Simulation summary

Compound  Space group  Case  Method  Calculated bandgap energy [eV]  lab value
BiNiO3  P4mm  -  r²SCAN  0.00  BiNiO3 (triclinic distorted perovskite, P-1): band gap 1.1 eV (powder, soft X-ray emission and absorption)
orthorhombic Ga4N3P  Pmm2, #25  -  PBE+D3(BJ)  0.00  -
monoclinic N4PbSi2  P2_1/m, #11  -  HSE06@PBE  2.22  -
GeSi2  I-4m2  +1% uniaxial strain along [001]  GW (G0W0@PBE)  0.99  -